DFT results

We ran DFT-r2SCAN on ZrPtBe in Pnma and found that its density ρ is 10.82 g/cm3, its E_coh is 5.97 eV per atom and its total DOS at the Fermi energy is 0.52 per eV per atom.
When monoclinic Co₃NiPtCu in #5 is calculated with DFT-r2SCAN, the ΔEf is 0.01 eV per atom.
When BeAl2O4 in Pnma is calculated with DFT-r2SCAN, the magnetic moment per atom is 0.00 μ_B/atom.
When NaInS2 in P2 is calculated with DFT-r2SCAN, the magnetic moment per atom is 0.00 μ_B/atom.
We ran r2SCAN+rVV10 on tetragonal Li₃GaP₂ in #115 and found that its ΔEf is -0.71 eV per atom.
We ran DFT-r2SCAN on tetragonal La₃Ce₄Th₄ in #139 and found that its shear modulus is 26 GPa and its Young's modulus E is 64 GPa.
We ran r2SCAN+rVV10 on tetragonal Rb₂KMgCl₅ in #123 and found that its magnetic moment per atom is 0.00 μ_B/atom.
When rhombohedral bismuth oxyselenide in #148 is calculated with r2SCAN+D4, the density ρ is 8.35 g/cm3.
In the lab, FeCl3 (R-3) shows an ordered moment of 4.3 μB (for Fe, 4.2 K, neutron diffraction). We ran r2SCAN+U+rVV10 on orthorhombic iron trichloride in #71 and found that its largest atom-resolved magnetic moment is 4.02 Bohr magnetons, its saturation magnetization is 0.00 T and its magnetic energy difference ΔE = E_other − EFM (lowest-energy other order) is -114 meV per magnetic atom.
When orthorhombic KTeO₃ in #46 is calculated with DFT-r2SCAN, the density ρ is 4.61 g/cm3 and the E_coh is 3.74 eV per atom.
We ran DFT-PBE on hexagonal HfPd₃ in #194 and found that its cell volume per atom is 16.2 Å^3/atom.
We ran r2SCAN+U on NaV4O10 in P21/c and found that its cell volume per atom is 12.7 Å^3/atom.
We ran DFT-HSE06 on monoclinic Li₃ScCl₆ in #12 and found that its calculated electronic band gap is 5.44 eV.
We ran DFT-HSE06 on triclinic PtBrCl in #2 and found that its calculated smallest direct gap is 2.68 eV.
When orthorhombic Rb₂Pt₂CrS₄ in #69 is calculated with r2SCAN+rVV10, the ΔEf is -0.93 eV per atom.
We ran HSEsol on orthorhombic Cs₂MgAs₂ in #63 and found that its calculated smallest direct gap is 0.87 eV, its density ρ is 4.09 g/cm3 and its E_hull (compound itself excluded from the hull) is 188 meV per atom.